DFT results

Q: What does rev-vdW-DF2 give for TFE (C2F4) (P21/c, no. 14) (under 4 GPa pressure)?
A: The cell volume per atom is 10.3 A^3/atom.

Task: estimate the r2SCAN meta-GGA result for Y3Ir (Cmcm).
Answer: cell volume per atom 27.2 A^3/atom

Q: What does HSE06 hybrid DFT give for lanthanum arsenate (LaAsO4) (I41/amd, no. 141)?
A: The cell volume per atom is 14.9 A^3/atom.

Q: What does HSE06 hybrid DFT give for La2TiZnAs2O2 (P-4m2, no. 115)?
A: The cell volume per atom is 19.2 A^3/atom.

Q: What does GGA-PBEsol give for CrPd4Au3 (I4/mmm) (spins alternating (001) planes)?
A: The cell volume per atom is 15.3 A^3/atom.

Task: estimate the rVV10 result for vanadium pentasulfide (V2S5) (Pmmn, no. 59).
Answer: cell volume per atom 25.0 A^3/atom

Task: estimate the SevenNet-0 (machine-learned potential) result for Ba2SrY3Ag3Sn3 (Imm2, no. 44).
Answer: cell volume per atom 30.2 A^3/atom

Task: estimate the r²SCAN+D3(BJ) result for InGaS3 (Cmc21, no. 36).
Answer: cell volume per atom 22.2 A^3/atom

Q: What does PET-MAD-S 1.6+D3(BJ) (machine-learned potential) give for BaAsBS4 (C2/m, no. 12)?
A: The cell volume per atom is 24.9 A^3/atom.

Q: What does PET-OMat-S (machine-learned potential) give for Hf2CN (P4/mmm)?
A: The cell volume per atom is 12.1 A^3/atom.

Q: What does PET-OMat-S (machine-learned potential) give for SrMgAg2In2 (P-3m1) (+0.5% biaxial strain in the (0001) plane)?
A: The cell volume per atom is 25.7 A^3/atom.

Task: estimate the r2SCAN meta-GGA result for PtAuO2 (P2/m, no. 10).
Answer: cell volume per atom 14.2 A^3/atom

Task: estimate the GGA-PBEsol result for Cs2NaVClF5 (I4mm, no. 107) (↑↓↑↓ spin stacking of (101) planes).
Answer: cell volume per atom 18.8 A^3/atom

Q: What does r²SCAN+rVV10 give for FeSeSN3Cl2 (P-1, no. 2)?
A: The cell volume per atom is 18.4 A^3/atom.

Q: What does PET-MAD-S 1.6 (machine-learned potential) give for Zr3ZnIn2 (P4/mmm, no. 123)?
A: The cell volume per atom is 20.7 A^3/atom.

Task: estimate the r2SCAN meta-GGA result for Ac2SeTeBr2 (P-3m1).
Answer: cell volume per atom 32.0 A^3/atom

Q: What does r2SCAN meta-GGA give for Cu2ZnGeSe4 (Pmn21) (-1.6% biaxial strain in the (100) plane)?
A: The cell volume per atom is 21.4 A^3/atom.
As measured, unstrained Cu2ZnGeSe4 (I-42m) has a volume of 21.73 Å³/atom (diffraction).

Q: What does PET-OMat-S (machine-learned potential) give for Fe2Co7Pt3 (Cm, no. 8) ((001) plane strained biaxially by -2%)?
A: The cell volume per atom is 12.0 A^3/atom.

Q: What does DFT-LDA give for PuTe (Pm-3m)?
A: The cell volume per atom is 24.9 A^3/atom.
Experimentally, PuTe (Fm-3m) has a volume of 29.09 Å³/atom (diffraction).

Task: estimate the GGA-PBEsol result for RbAgC2 (P42/mmc, no. 131).
Answer: cell volume per atom 26.6 A^3/atom

Task: estimate the GGA-PBEsol result for Au2NiSn (R3m).
Answer: cell volume per atom 17.9 A^3/atom

Task: estimate the r2SCAN meta-GGA result for A15 Cr3Ge (under uniaxial strain of -1% in the [111] direction).
Answer: cell volume per atom 11.6 A^3/atom

Q: What does GGA-PBEsol give for ilmenite-type zinc metasilicate (R-3, no. 148) ((10-10) plane strained biaxially by +1%)?
A: The cell volume per atom is 9.2 A^3/atom.
In experiments on unstrained ZnSiO3 (C2/c), the volume is 11.05 Å³/atom (diffraction).

Q: What does DFT-LDA give for cubic BTO?
A: The cell volume per atom is 12.3 A^3/atom.
In the lab, BaTiO3 (Pm-3m) shows a volume of 12.89 Å³/atom (diffraction).

Q: What does HSEsol give for PbSn2S3 (P-3m1, no. 164)?
A: The cell volume per atom is 24.2 A^3/atom.

Q: What does r²SCAN+rVV10 give for CuTi2Te4 (C2/m)?
A: The cell volume per atom is 23.8 A^3/atom.

Task: estimate the GGA-PBEsol result for Zr2N2O (C2/m, no. 12) ((100) plane strained biaxially by +2%).
Answer: cell volume per atom 12.1 A^3/atom

Task: estimate the GGA-PBEsol result for AgAlSe2 (Ama2).
Answer: cell volume per atom 24.3 A^3/atom
In the lab, AgAlSe2 (I-42d) shows a volume of 23.83 Å³/atom (diffraction).

Q: What does HSE12 give for ScSeF (P63mc, no. 186)?
A: The cell volume per atom is 17.7 A^3/atom.

Task: estimate the PET-OMat-S (machine-learned potential) result for Cd2Hg3S2Te3 (Imm2).
Answer: cell volume per atom 26.3 A^3/atom

Task: estimate the r2SCAN meta-GGA result for YAu4Ag2 (I4/mmm, no. 139) ((001) plane strained biaxially by -2%).
Answer: cell volume per atom 19.0 A^3/atom

Q: What does rVV10 give for C6H8O5 (P2/c, no. 13) (under 3 GPa pressure)?
A: The cell volume per atom is 7.4 A^3/atom.
Measurements on C6H8O5 (P2/c) at ambient pressure find a volume of 8.54 Å³/atom (203 K, diffraction).